Computed values

SrSn3S4 in R-3m | DFT (LDA) | enthalpy of formation -1.10 eV per atom
calcium manganese phosphide CaMn2P2 in P-3m1, trigonal, +1.5% [0001] uniaxial strain | DFT (PBEsol) | calculated bandgap energy 0.00 eV
Li2HgGeS2Te2 in C2 | DFT (r2SCAN) (remark: without LO-TO splitting) | highest Γ-point phonon frequency 382 cm^-1
SnPbGe4S2Te4 in Cm, monoclinic, +1.5% biaxial strain parallel to (001) | DFT (PBEsol) | calculated bandgap energy 0.29 eV
Ga2TaAsO8 in Cmmm, orthorhombic, -1.2% biaxial strain parallel to (010) | PET-MAD-S 1.6+D3(BJ) (machine-learned potential) | average volume per atom 9.9 A^3/atom
ordered Ba0.5Sr0.5O in Pmma, orthorhombic | DFT (PBEsol) | frequency of the highest optical mode at Γ in the computed cell 463.9 cm^-1
nickel palladium gold antimonide NiPdAu2Sb8 in I4/mmm, tetragonal | MACE-MPA-0 (machine-learned potential) | enthalpy of formation -0.05 eV per atom
rubidium scandium oxide RbScO2 in P63/mmc, hexagonal | PET-OMat-S (machine-learned potential) | average volume per atom 15.0 A^3/atom; vs measured: volume = 14.63 Å³/atom (diffraction)